Computed values

formula & symmetry & case & observed & functional & remark & result \\
\hline
Rb$_{2}$PI$_{5}$ & I4mm & - & - & rMGGAC & - & calculated minimum direct band gap 2.521 eV \\
NbTi & Cmmm & - & - & DFT (r2SCAN) & - & DOS near E$_{F}$ (about ±0.2 eV) 1.938 states/eV per atom; average v$_{F}$ 3.902 10⁵ m/s \\
GaCuHf$_{4}$ & I422 & - & - & hybrid DFT (HSE06) & - & softest optical mode frequency at q = 0 (negative if unstable) 90.67 1/cm \\
In$_{2}$Cu$_{2}$Au$_{2}$PtPd & C222 & - & - & PET-MAD-S 1.6 (machine-learned potential) & - & volume 16.0 Å³ per atom \\
In2Ga2PSbAs2 & Pm & - & - & DFT (LDA) & - & formation energy -0.20 eV per atom \\
Pd$_{7}$Ti & Fm-3m & - & - & HISS & - & calculated VBM–CBM gap 0.00 eV \\
Ba$_{3}$Na$_{3}$AsSb$_{2}$ & P-62m & - & - & r2SCAN+D4+SOC & - & calculated VBM–CBM gap 1.04 eV \\
CuAcSeO$_{6}$ & P312 & - & - & DFT-PBEsol & - & bulk modulus 137 GPa \\
InAgPdCo & Pmmm & on the lattice of PtPdAgIn & - & rMS-RPBEl & - & net magnetic moment μ 0.44 Bohr magnetons per atom \\
SiSO & I2$_{1}$2$_{1}$2$_{1}$ & - & - & GAM & - & calculated VBM–CBM gap 3.95 eV \\
Na$_{5}$H$_{4}$F & R-3m & - & - & PET-MAD-S 1.6 (machine-learned potential) & - & C44 22.78 GPa; ν (Hill average) 0.138; polycrystalline longitudinal elastic wave velocity v$_{l}$ 5.667 km s⁻¹; polycrystalline shear wave velocity 3.674 km s⁻¹; Debye temperature from elastic constants 507.4 K \\
InZnY$_{2}$ & P4/mmm & +1.2% uniaxial strain along [001] & - & DFT (r2SCAN) & - & volume 24.6 Å³ per atom \\
α-O & C2/m & at 1.5 GPa & - & HSE06+D3 & - & softest optical mode frequency at q = 0 (negative if unstable) 31.75 1/cm \\
MgHg2ZnTe4 & Pmm2 & - & - & GW (G0W0 from HSE06) & - & calculated VBM–CBM gap 1.32 eV \\
Rh$_{4}$Eu$_{2}$AsP$_{3}$ & Amm2 & - & - & DFT (r2SCAN) & without LO-TO splitting & highest-frequency Γ mode without LO–TO splitting 326 1/cm \\
GaInPSb & Cc & - & - & DFT (LDA) & - & volume 26.0 Å³ per atom \\
LuInSe2 & R3m & -1% biaxial strain in the (0001) plane & - & hybrid DFT (HSE06) & - & volume 27.5 Å³ per atom \\
scheelite zirconium germanate & - & +1.6% biaxial strain in the (100) plane, other dimensions held & unstrained ZrGeO4 (I41/a): highest zone-centre phonon 802 cm⁻¹ (powder, Raman spectroscopy) & DFT-PBEsol & without LO-TO splitting & highest-frequency Γ mode without LO–TO splitting 738 1/cm \\
ZrLa$_{2}$SrO$_{6}$ & R-3 & - & - & WC & - & volume 15.9 Å³ per atom \\
YGe$_{2}$TaO$_{8}$ & I-4m2 & - & - & DD-r2SCANH+SOC & - & calculated minimum direct band gap 6.531 eV \\
CaNi3B & P4mm & - & - & DFT (r2SCAN) & without LO-TO splitting & highest-frequency Γ mode without LO–TO splitting 503 1/cm \\
In$_{2}$SrBaO$_{6}$ & Fm-3m & - & - & hybrid DFT (HSE06) & - & volume 14.4 Å³ per atom \\
η-manganese(II) nitride & - & +1.5% biaxial strain in the (001) plane & - & AM05 & - & net magnetic moment μ 0.00 Bohr magnetons per atom \\
CuNi$_{2}$Co & P4/mmm & - & - & SevenNet-0 (machine-learned potential) & - & Voigt–Reuss–Hill shear modulus 54.39 GPa; VRH-averaged elastic modulus E 148.3 GPa; C11 293.7 GPa; C12 112.6 GPa; C13 155.0 GPa; C33 204.2 GPa \\